Calculated properties

We ran LDA on the strontium rhodium copper antimonide Sr$_{2}$Rh$_{4}$CuSb$_{3}$ (space group No. 115) (remark: doubtful: it includes the strain energy of another functional's geometry) and found that its E$_{f}$ is -0.6 eV per atom. When the magnesium cadmium sulfide MgCdS$_{2}$ (space group No. 26) is calculated with SCAN (remark: doubtful: it includes the strain energy of another functional's geometry), the E$_{f}$ is -1.2 eV per atom. We ran r²SCAN+rVV10 on Mg$_{2}$Hg$_{2}$Se$_{3}$S (space group No. 6) (remark: doubtful: it includes the strain energy of another functional's geometry) and found that its E$_{f}$ is -0.8 eV per atom. We ran GGA-PBEsol on PbMgSeTe (space group No. 31) and found that its E$_{f}$ is -0.7 eV per atom. We ran vdW-DF2 on intermetallic RuAg$_{7}$ (space group No. 139) (remark: doubtful: it includes the strain energy of another functional's geometry) and found that its E$_{f}$ is 0.4 eV per atom. When W2PtCo2Si4 (space group P3m1) is calculated with SCAN (remark: doubtful: it includes the strain energy of another functional's geometry), the E$_{f}$ is -0.2 eV per atom. We ran HSE on the gallium germanide Ga$_{3}$Ge$_{2}$ (space group No. 166) (remark: doubtful: it relaxed to a cell whose proportions differ from the given one's by over 8%) and found that its E$_{f}$ is 0.2 eV per atom. When intermetallic Mn$_{2}$FeSn$_{3}$ (space group No. 65) is calculated with GGA-PBEsol, the E$_{f}$ is -0.1 eV per atom. When Sn$_{5}$GePb$_{4}$ (space group No. 8) is calculated with optPBE-vdW (remark: doubtful: it includes the strain energy of another functional's geometry), the E$_{f}$ is 0.2 eV per atom. We ran vdW-DF2 on Zr8In4Al3Ga (space group I4/mmm) (remark: doubtful: it includes the strain energy of another functional's geometry) and found that its E$_{f}$ is -0.2 eV per atom. We ran MS-PBEl on VCrP8 (space group C2) (remark: doubtful: it includes the strain energy of another functional's geometry) and found that its E$_{f}$ is -0.3 eV per atom. We ran GGA-PBEsol on In$_{4}$BPAs$_{4}$ (space group No. 44) and found that its E$_{f}$ is 0.0 eV per atom. We ran HSE on Sc$_{5}$SeS$_{4}$ (space group No. 166) and found that its E$_{f}$ is -2.0 eV per atom. When intermetallic NiTaMo$_{4}$ (space group No. 65) is calculated with PET-OMat-S (machine-learned potential), the E$_{f}$ is 0.1 eV per atom. We ran vdW-DF3-opt1 on the tantalum tungsten niobium selenide Ta$_{2}$WNbSe$_{8}$ (space group No. 187) (remark: doubtful: it includes the strain energy of another functional's geometry) and found that its E$_{f}$ is -0.8 eV per atom. When Zn$_{2}$Hg$_{2}$STe$_{3}$ (space group No. 160) is calculated with r²SCAN, the E$_{f}$ is -0.4 eV per atom. When the cesium lithium selenide CsLiSe (space group No. 63) is calculated with r²SCAN, the E$_{f}$ is -1.2 eV per atom. We ran MACE-MPA-0 (machine-learned potential) on the barium lead tin oxide Ba$_{3}$PbSn$_{2}$O$_{9}$ (space group No. 164) and found that its E$_{f}$ is -2.2 eV per atom. When the cesium scandium sulfide CsScS$_{2}$ (space group No. 194) is calculated with HSE, the E$_{f}$ is -1.9 eV per atom. When the scandium cadmium tantalum oxide ScCd$_{2}$TaO$_{6}$ (space group No. 123) is calculated with GGA-PBEsol, the E$_{f}$ is -2.1 eV per atom. When Mg3In2Ga3 (space group Immm) is calculated with WC (remark: doubtful: it includes the strain energy of another functional's geometry), the E$_{f}$ is -0.1 eV per atom. When YAlO$_{2}$S (space group No. 99) is calculated with LDA, the E$_{f}$ is -3.1 eV per atom. When AuNiS2 (space group P2/c) is calculated with optPBE-vdW (remark: doubtful: it includes the strain energy of another functional's geometry), the E$_{f}$ is -0.3 eV per atom. When Ca2IrAlO6 (space group C2/m) is calculated with vdW-DF2 (remark: doubtful: it includes the strain energy of another functional's geometry), the E$_{f}$ is -2.6 eV per atom. We ran HSE on intermetallic PtCu$_{5}$Al$_{4}$ (space group No. 156) (remark: doubtful: it includes the strain energy of another functional's geometry) and found that its E$_{f}$ is -0.1 eV per atom. When intermetallic SrPtPb (space group No. 198) is calculated with GGA-PBEsol, the E$_{f}$ is -0.6 eV per atom. When NbO (niobium monoxide) (space group No. 119) is calculated with r²SCAN, the E$_{f}$ is -1.6 eV per atom. As measured, NbO (Pm-3m) has a formation enthalpy of -97.2 kcal/mol (298 K). We ran RPA@r²SCAN on intermetallic Co$_{3}$Zn$_{2}$Ga (space group No. 164) and found that its E$_{f}$ is -0.1 eV per atom. When intermetallic NbMoAl$_{6}$ (space group No. 65) is calculated with HSE (remark: doubtful: it includes the strain energy of another functional's geometry), the E$_{f}$ is -0.4 eV per atom. When the lithium zinc chloride LiZnCl$_{3}$ (space group No. 36) is calculated with r²SCAN+D3(BJ), the E$_{f}$ is -1.7 eV per atom. When the sodium beryllium lead phosphide Na$_{2}$BePbP$_{2}$ (space group No. 156) is calculated with HSE, the E$_{f}$ is -0.3 eV per atom. We ran AM05 on B2 PdCu (space group No. 221) (remark: doubtful: it includes the strain energy of another functional's geometry) and found that its E$_{f}$ is -0.1 eV per atom. Measurements on it find a formation enthalpy of -25.3 kJ/mol.